Relaxed structures from a DFT study of GaN (P63mc) with Zn on 2.78% of the Ga sites (1.2×10²¹ cm⁻³); periodic array of neutral dopants, at the undoped r2SCAN lattice

They can include metastable forms, forms that only their symmetry keeps from distorting, and reference structures, such as a clean host or a free molecule. Many lattices were held, and may come from another functional.

A doped cell (35 Ga, 36 N and 1 Zn atoms, net moment 0.1 μB), relaxed in r2SCAN on the undoped crystal's lattice:
72
Lattice="4.7758 -8.2719 0 -4.7758 -8.2719 0 0 0 -10.3689" pbc="T T T"
N 0 -14.706 -8.421
N -1.596 -11.947 -8.42
N 1.596 -11.947 -8.42
N -3.185 -9.195 -8.42
N 0 -9.191 -8.414
N 3.185 -9.195 -8.42
N -1.589 -6.431 -8.42
N 1.589 -6.431 -8.42
N 0 -3.676 -8.415
Ga 0 -12.866 -7.772
Ga -1.593 -10.111 -7.774
Ga 1.593 -10.111 -7.774
Ga -3.183 -7.353 -7.772
Ga 0 -7.351 -7.774
Ga 3.183 -7.353 -7.772
Ga -1.593 -4.596 -7.776
Ga 1.593 -4.596 -7.776
Ga 0 -1.837 -7.776
N 0 -12.815 -5.848
N -1.594 -10.111 -5.821
N 1.594 -10.111 -5.821
N -3.138 -7.379 -5.848
N 0 -7.351 -5.821
N 3.138 -7.379 -5.848
N -1.591 -4.595 -5.823
N 1.591 -4.595 -5.823
N 0 -1.839 -5.823
Zn 0 -14.706 -5.169
Ga -1.584 -11.956 -5.184
Ga 1.584 -11.956 -5.184
Ga -3.186 -9.181 -5.184
Ga 0 -9.191 -5.187
Ga 3.186 -9.181 -5.184
Ga -1.602 -6.437 -5.184
Ga 1.602 -6.437 -5.184
Ga 0 -3.676 -5.184
N 0 -14.706 -3.171
N -1.592 -11.948 -3.23
N 1.592 -11.948 -3.23
N -3.183 -9.191 -3.23
N 0 -9.191 -3.233
N 3.183 -9.191 -3.23
N -1.592 -6.434 -3.23
N 1.592 -6.434 -3.23
N 0 -3.676 -3.232
Ga 0 -12.878 -2.589
Ga -1.592 -10.11 -2.594
Ga 1.592 -10.11 -2.594
Ga 0 -7.353 -2.594
Ga -3.193 -7.348 -2.589
Ga 3.193 -7.348 -2.589
Ga -1.594 -4.596 -2.594
Ga 1.594 -4.596 -2.594
Ga 0 -1.836 -2.594
N 0 -12.861 -0.63
N -1.591 -10.11 -0.641
N 1.591 -10.11 -0.641
N -3.178 -7.356 -0.63
N 0 -7.354 -0.641
N 3.178 -7.356 -0.63
N -1.591 -4.595 -0.641
N 1.591 -4.595 -0.641
N 0 -1.839 -0.641
Ga 0 -14.706 -0.005
Ga -1.593 -11.947 -0.001
Ga 1.593 -11.947 -0.001
Ga -3.183 -9.192 -0.001
Ga 0 -9.191 0.001
Ga 3.183 -9.192 -0.001
Ga -1.591 -6.433 -0.001
Ga 1.591 -6.433 -0.001
Ga 0 -3.676 -0.001
